First-principles data

Calculations on the hexagonal zinc telluride (11-20) surface (space group P6_3mc) (thickness t = 8.5 Å) with DFT (PBE) yield an ionization potential (IP) of 5.32 eV. As measured, ZnTe (F-43m) has an ionisation energy of 5.79 eV.
With hybrid DFT (HSE06), we obtain for the TiGeO4 (001) surface (space group P2_1/c) (thickness t = 7.4 Å) an ionization potential (IP) of 7.76 eV.
Calculations on the (001) surface of MgSnO3 (space group C2/m) (12.0 Å film) with DFT (PBE) yield an ionization potential (IP) of 6.96 eV.
Calculations on the (001) surface of rutile SnO2 (space group P42/mnm) (6.4 Å film) with DFT (r2SCAN) yield an ionization potential (IP) of 7.24 eV. Measurements on SnO2 (rutile, P42/mnm) find an ionisation energy of 8.5 eV.
With AM05, we obtain for the (010) surface of Ga4AlAs5 (space group Cm) (8.2 Å film) an ionization potential (IP) of 4.94 eV.
With revPBE, we obtain for the GeSnO4 (001) surface (space group P2_1/c) (thickness t = 7.7 Å) an ionization potential (IP) of 6.89 eV.
With DFT-LDA, we obtain for a sheet of ZrPtS2Se2 (space group Pm) (1 layer) (remark: doubtful) an ionization potential (IP) of 5.85 eV.
Calculations on the PbSnSTe (11-20) surface (space group R3m) (thickness t = 8.6 Å) with WC yield an ionization potential (IP) of 4.56 eV.
With DFT (PBEsol), we obtain for the GeSiO4 (001) surface (space group P-42_1m) (thickness t = 16.7 Å) an ionization potential (IP) of 6.34 eV.
Calculations on the indium arsenide (001) surface (space group Pa-3) (thickness t = 3.8 Å) with DFT (PBE) yield an ionization potential (IP) of 5.31 eV. When InAs (F-43m) is measured, the ionisation energy is 5.3 eV (photoemission threshold).
With DFT (PBE), we obtain for the CdZn3O4 (11-20) surface (space group P3m1) (thickness t = 6.7 Å) an ionization potential (IP) of 5.93 eV.
With DFT-LDA, we obtain for a nanosheet of Pd2Pt2Br7Cl (remark: doubtful) an ionization potential (IP) of 6.14 eV.
Calculations on a (010) film of GaAl2N3 (about 14 Å thick ({110} on the underlying cubic axes)) with revTPSS yield an ionization potential (IP) of 5.59 eV.
With DFT-LDA, we obtain for the Ge3Si (11-20) surface (space group P3m1) (hydrogen-terminated film, 11.9 Å thick) an ionization potential (IP) of 4.15 eV.
Calculations on the Li5Cl3Br2 (11-20) surface (space group R-3m) (thickness t = 5.4 Å) with hybrid DFT (HSE06) yield an ionization potential (IP) of 6.92 eV.
With DFT-LDA, we obtain for a nanosheet of silver tetrachloroaluminate (space group C2/m) (1-layer) an ionization potential (IP) of 6.47 eV.